With r2SCAN, we obtain for GaBiSe4 in No. 65 a volume of 27 Å³ per atom.
With AM05, we obtain for In2PAs in P3m1 a volume of 27 Å³ per atom.
Calculations on LiNbO3-type ZnTiO3 in No. 161 (-4.5% [0001] uniaxial strain) with r2SCAN+D3(BJ)-ATM yield a volume of 10 Å³ per atom.
Calculations on CuPdAu7 in No. 149 with PBEsol yield a volume of 16 Å³ per atom.
With LDA, we obtain for MgHg2Zn2Te5 in No. 44 a volume of 31 Å³ per atom.
Calculations on HfAuCu in No. 129 with HSE06 yield a volume of 17 Å³ per atom.
Calculations on Bi3SbSe2Te4 in Pm with HSE06+D3(BJ) yield a volume of 30 Å³ per atom.
With MACE-MPA-0 (machine-learned potential), we obtain for MgHg3S2Te2 in No. 160 a volume of 32 Å³ per atom.
Measurements on NbCr2 (Fd-3m) find a volume of 14.13 Å³/atom (diffraction). With HSE06, we obtain for C15 NbCr2 in No. 227 a volume of 14 Å³ per atom.
In the lab, CuInS2 (I-42d) at ambient pressure shows a volume of 21.20 Å³/atom (diffraction). Calculations on chalcopyrite CuInS2 (pressure: 3 GPa) with PBEsol yield a volume of 20 Å³ per atom.
When KBH4 (P42/nmc) is measured, the volume is 12.01 Å³/atom (diffraction). With r2SCAN, we obtain for cubic KBH4 in No. 216 a volume of 12 Å³ per atom.
With HSE06, we obtain for Na2GeBr4 in No. 65 a volume of 30 Å³ per atom.